Calculated properties

Compound & Symmetry & System & experiment & Theory & Remark & Result \\
\hline
MgAl₂(100) surface & Cmcm & film 6.2 angstroms in thickness & - & r2SCAN & - & work function Φ 4.2 eV \\
YSc4N5 & Immm & (010) surface, 4.6 Å film & - & revTPSS & doubtful: it includes the strain energy of another functional's geometry & surface energy per unit area 1.2 J m-2 \\
Zr2N2S & C2/m & As substituting for S, under +2.4% of biaxial strain in the (11-20) plane, 1 in 7 & - & PBEsol & - & lattice parameter along the a axis 6.375 Å; length of lattice vector b 3.525 Å; lattice constant c 6.523 Å; average bond length at the dopant site (18 nearest neighbors) 3.211 Å; per-atom volume change ΔV/V0 0.132 % \\
carbon (C) & C2/m & neutral V_C center (site 1 of 2), calculated in a cell of 36 atoms & - & rev-vdW-DF2 & doubtful: the moment doesn't fit the electron count, so bands are partly filled on this k-mesh & net spin magnetisation per cell 0.937 Bohr magnetons; max. atomic spin moment ms 0.143 Bohr magnetons \\
PbGeCSi & P3m1 & - & - & r2SCAN & - & DOS near EF (about ±0.2 eV) 0.083 states/eV per atom \\
ordered Mg₀.₅Zn₀.₅O & P3m1 & - & - & r2SCAN & - & modulus of rigidity (Hill average) 46.35 GPa; VRH Young's modulus 124.9 GPa; stiffness matrix element C11 207.7 GPa; stiffness matrix element C12 116.0 GPa; stiffness matrix element C13 102.1 GPa; stiffness matrix element C33 180.4 GPa \\
tungsten disulphide (WS₂) & P6₃/mmc & two-dimensional (2D) nanosheet, number of layers: 2 & WS2 (R3m): ionisation energy 5.74 eV (film, 1 layer) & optB88-vdW & - & ionization energy 5.5 eV \\
Ba5P4 & Pnma & (001) surface, 8.4 Å film & - & PBEsol & - & conduction band minimum below the vacuum level 1.3 eV \\
ScAuGe & P63mc & - & - & r2SCAN+SOC & - & calculated E_gap 0.0 eV \\
Ga3AsSb2 & I-4m2 & neutral As vacancy, 30-atom cell, from the pure elements & - & PBEsol+D3 & doubtful: it includes the strain energy of another functional's geometry & defect formation energy 3.1 eV \\
ordered Hf₀.₅Ti₀.₅NCl & P2₁/m & two-dimensional (2D) nanosheet, number of layers: 2 & - & HSE06 & - & calculated minimum vertical band gap 2.189 eV \\
zinc diiodide (ZnI₂) & P-3m1 & - & - & PET-MAD-S 1.6+D3(BJ) (machine-learned potential) & - & atomic volume 32 Å³ per atom \\
TiW & Cmmm & Hf_Ti center, doped with 25% hafnium & - & PBEsol & - & DOS near EF (about ±0.4 eV) 1.172 states/eV per atom \\
cobalt(II) selenide (CoSe) & P6₃/mmc & (11-20) face, film 8.9 angstroms in thickness & - & PBEsol & - & average nearest-neighbor distance 2.306 Å; distance between the top and bottom atomic planes of the slab 7.240 Å; minimum interatomic distance 2.227 Å \\
Sn2SeTe & R-3m & (11-20) surface, 6.5 Å film & - & PBEsol & - & surface energy per unit area 0.5 J m-2 \\
TiVCo₂Si₂(010) surface & P2₁/m & film 5.5 angstroms in thickness & - & PBEsol & - & DOS near EF (about ±0.2 eV) 1.351 states/eV per atom \\